Computed values

When ZrMoN2 (space group C2/m) is calculated with PET-MAD-S 1.6 (machine-learned potential), the volume per atom is 11.4 Å^3/atom.
We ran PET-OMat-S (machine-learned potential) on LaBi2FeO6 (space group R3) and found that its volume per atom is 15.4 Å^3/atom.
In experiments on Ge (Fd-3m), the volume is 22.64 Å³/atom (298 K, diffraction). We ran PET-OMat-S (machine-learned potential) on simple cubic germanium and found that its volume per atom is 19.7 Å^3/atom.
In experiments on Ni3Sb (Pmmn), the volume is 13.02 Å³/atom (diffraction). We ran PET-OMat-S (machine-learned potential) on Ni₃Sb (space group No. 166) and found that its volume per atom is 14.5 Å^3/atom.
When CN₂Ta₃ (space group No. 44) is calculated with PET-OMat-S (machine-learned potential), the volume per atom is 11.7 Å^3/atom.
As measured, TiC (Fm-3m) has a volume of 10.13 Å³/atom (diffraction). When B3 titanium(IV) carbide is calculated with PBEsol, the volume per atom is 12.9 Å^3/atom.
When CrNbS₄ (space group No. 65) (AFM, alternating (001) planes) is calculated with revPBE, the volume per atom is 19.5 Å^3/atom.
Experiment gives Nb (Im-3m) a volume of 17.98 Å³/atom (diffraction). We ran ADP (force field) on hcp Nb (space group P63/mmc) (remark: doubtful: it relaxed to a cell whose proportions differ from the given one's by over 8%) and found that its volume per atom is 17.2 Å^3/atom.
We ran PBE on ordered Ge₁.₅Si₁.₅N₄ (space group No. 174) (-2% [0001] uniaxial strain) and found that its volume per atom is 11.6 Å^3/atom.
We ran PBE+U on Ag₆Mn₂Na₈O₉ (space group No. 147) and found that its volume per atom is 15.2 Å^3/atom.
As measured, unstrained SrC2 (I4/mmm) has a volume of 19.09 Å³/atom (diffraction). When tetragonal strontium acetylide (+1.5% [110] uniaxial strain) is calculated with r2SCAN, the volume per atom is 19.3 Å^3/atom.
We ran PBE on NNbTi (space group No. 31) and found that its volume per atom is 12.9 Å^3/atom.
When AuCu₉In₂ (space group No. 156) is calculated with PBE, the volume per atom is 14.8 Å^3/atom.
When CaPd5 (P6/mmm) is measured, the volume is 16.15 Å³/atom (diffraction). When CaPd5 (space group P6/mmm) is calculated with CHGNet 0.3.0 (machine-learned potential), the volume per atom is 18.6 Å^3/atom.
We ran MACE-MPA-0 (machine-learned potential) on Al₈CuNbRh₂ (space group No. 65) and found that its volume per atom is 17.7 Å^3/atom.
Measurements on Mg2SiO4 (Fd-3m) find a volume of 9.36 Å³/atom (diffraction). We ran PBE+U on Mg₂SiO₄ (dimagnesium silicate) (space group No. 227) and found that its volume per atom is 9.8 Å^3/atom.
When Al₂FeO₆Ru (space group No. 12) is calculated with MACE-MPA-0 (machine-learned potential), the volume per atom is 12.6 Å^3/atom.
When Br₆Cs₃Lu (space group No. 225) is calculated with PBEsol, the volume per atom is 44.0 Å^3/atom.
When AgAuCu₂ (space group No. 25) (under biaxial strain of +1% in the (001) plane) is calculated with EAM (force field), the volume per atom is 14.8 Å^3/atom.
We ran SevenNet-l3i5 (machine-learned potential) on Ni2AuIn3 (space group Cccm) and found that its volume per atom is 19.5 Å^3/atom.
We ran r2SCAN on CsFGeI₂ (space group No. 123) and found that its volume per atom is 33.7 Å^3/atom.
We ran rev-vdW-DF2 on ScTaP2Cl2 (space group P-6m2) and found that its volume per atom is 19.2 Å^3/atom.
We ran CHGNet 0.3.0 (machine-learned potential) on CuLaO₆Ti₂ (space group No. 123) and found that its volume per atom is 11.9 Å^3/atom.
When YNbO4 (C2/c) is measured, the volume is 12.22 Å³/atom (diffraction). We ran PBEsol on YNbO₄ (yttrium orthoniobate) (space group No. 115) and found that its volume per atom is 11.2 Å^3/atom.
When TiTaW6 (space group Pmmm) (+0.8% biaxial strain in the (001) plane) is calculated with EAM (force field), the volume per atom is 16.4 Å^3/atom.
When CdIn2O4 (Fd-3m) is measured, the volume is 13.75 Å³/atom (diffraction). We ran MACE-MPA-0 (machine-learned potential) on spinel CdIn2O4 (space group Fd-3m) and found that its volume per atom is 14.5 Å^3/atom.
In experiments on Li2TeO4 (P4122), the volume is 10.82 Å³/atom (diffraction). We ran PBEsol on Li₂TeO₄ (lithium tellurate) (space group No. 63) and found that its volume per atom is 11.9 Å^3/atom.
Experiment gives unstrained AlN (P63mc) a volume of 10.43 Å³/atom (diffraction). When wurtzite AlN (space group P63mc) (+0.5% biaxial strain in the (10-10) plane) is calculated with PW91, the volume per atom is 10.7 Å^3/atom.
In experiments on La2MgO6Ti (P21/c) at ambient pressure, the volume is 12.10 Å³/atom (diffraction). When double perovskite La₂MgO₆Ti (at 3 GPa) is calculated with CHGNet 0.3.0 (machine-learned potential), the volume per atom is 12.3 Å^3/atom.
We ran PBE on Zr2CrSi6 (space group C222) (-2.4% biaxial strain in the (100) plane) and found that its volume per atom is 14.6 Å^3/atom.
We ran PBE on CuAu-ordered AlInAs2 (space group P-4m2) (+1.2% biaxial strain in the (001) plane) and found that its volume per atom is 26.9 Å^3/atom.
We ran PBE on Al₂O₆ScY (space group No. 164) (under biaxial strain of -0.5% in the (10-10) plane) and found that its volume per atom is 11.2 Å^3/atom.